When vacancy-ordered double perovskite rubidium hexachlorostannate is calculated with MACE-MPA-0 (machine-learned potential), the cell volume per atom is 31.5 Å³/atom. When it is measured, the volume is 28.94 Å³/atom (diffraction).

When hexagonal ZrNi3Si2 (space group P6/mmm) is calculated with DFT-PBEsol, the cell volume per atom is 12.8 Å³/atom.

We ran PET-MAD-S 1.6 (machine-learned potential) on CuS (space group Fm-3m) and found that its cell volume per atom is 14.3 Å³/atom. In the lab, CuS (P63/mmc) shows a volume of 17.01 Å³/atom (diffraction).

When ZrTaAs2 (space group P-6m2) is calculated with PET-OMat-S (machine-learned potential), the cell volume per atom is 19.4 Å³/atom.

When monoclinic HfZr2VN4 (space group P2/m) is calculated with DFT-PBEsol, the cell volume per atom is 11.0 Å³/atom.

When NaCl2 (space group I4/mmm) is calculated with hybrid DFT (HSE06), the cell volume per atom is 28.6 Å³/atom.

We ran hybrid DFT (HSE06) on tetragonal WPtCd (space group P4/nmm) and found that its cell volume per atom is 16.9 Å³/atom.

We ran DFT-PBEsol on orthorhombic Mn2SnS4 (space group Cmmm) and found that its cell volume per atom is 18.8 Å³/atom.

When Cu3Au-type TaIr3 is calculated with hybrid DFT (HSE06), the cell volume per atom is 14.6 Å³/atom. Measurements on it find a volume of 14.67 Å³/atom (diffraction).

When monoclinic Co2Ni4Pt3 (space group C2/m) is calculated with PET-OMat-S (machine-learned potential), the cell volume per atom is 12.7 Å³/atom.

We ran DFT-PBEsol on tetragonal Sc2GaAlN4 (space group I-4) and found that its cell volume per atom is 12.5 Å³/atom.

When Ti4NiGaC2 (space group P-6m2) is calculated with r2SCAN+rVV10, the cell volume per atom is 12.8 Å³/atom.

We ran GFN1-xTB (tight binding) on tetragonal SnGe3 (space group P-4m2) and found that its cell volume per atom is 26.1 Å³/atom.

We ran GFN1-xTB (tight binding) on orthorhombic Ga5N4Sb (space group Imm2) (remark: doubtful: the cell isn't fully relaxed) and found that its cell volume per atom is 14.9 Å³/atom.

We ran DFT (r2SCAN) on monoclinic Zn2Cd3S3Te2 (space group C2) and found that its cell volume per atom is 26.2 Å³/atom.

We ran r2SCAN+SOC on orthorhombic TaSi (space group Pnma) (-0.5% axial strain in the [001] direction) and found that its cell volume per atom is 15.1 Å³/atom.

We ran vdW-DF on monoclinic NaAuO2 (sodium aurate) (space group C2/m) and found that its cell volume per atom is 14.5 Å³/atom.

When orthorhombic RbAuH2I4 (space group I222) is calculated with DFT (r2SCAN), the cell volume per atom is 34.5 Å³/atom.

We ran SevenNet-0 (machine-learned potential) on tetragonal LaIr2B2N (space group I4/mmm) (+1.6% axial strain in the [001] direction) and found that its cell volume per atom is 13.2 Å³/atom.

When tetragonal TaNb3Pd4 (space group I4/mmm) is calculated with hybrid DFT (HSE06), the cell volume per atom is 15.9 Å³/atom.

We ran DFT-PBEsol on rhombohedral Li2TlAsI6 (space group R-3) (+2% axial strain in the [0001] direction) and found that its cell volume per atom is 36.3 Å³/atom.

When Al2AsSb (space group P-4m2) (+1.2% biaxial strain in the (001) plane) is calculated with SCAN+rVV10, the cell volume per atom is 26.2 Å³/atom.

When cubic Nb2MoAu (space group Fm-3m) is calculated with MACE-MPA-0 (machine-learned potential), the cell volume per atom is 17.4 Å³/atom.

We ran DFT (r2SCAN) on Cu2CdZnO4 (space group I-42m) and found that its cell volume per atom is 11.0 Å³/atom.

We ran PET-OMat-S (machine-learned potential) on Ta2Nb2Co4Si3Ge (space group I-42m) and found that its cell volume per atom is 15.1 Å³/atom.

When Cd2SnSSe2 (space group P3m1) is calculated with DFT (r2SCAN), the cell volume per atom is 30.2 Å³/atom.

When α-AuO2F6 (under 1 GPa pressure) is calculated with HSE06+D3(BJ), the cell volume per atom is 13.0 Å³/atom. Experiment gives AuO2F6 (P-1) at ambient pressure a volume of 13.06 Å³/atom (diffraction).

We ran DFT (r2SCAN) on trigonal AgTlGeH6 (space group P312) and found that its cell volume per atom is 12.7 Å³/atom.

We ran DFT (r2SCAN) on monoclinic SrCaMgSe3 (space group C2/c) and found that its cell volume per atom is 25.9 Å³/atom.

When rhombohedral Pb7Se6Te (space group R3m) is calculated with hybrid DFT (HSE06), the cell volume per atom is 39.6 Å³/atom.

We ran PET-OMAD-S (machine-learned potential) on BaScAuTe3 (space group P21/m) and found that its cell volume per atom is 29.7 Å³/atom.

When Au2Tl2I3Br5 (space group P1) is calculated with r2SCAN+rVV10, the cell volume per atom is 34.7 Å³/atom.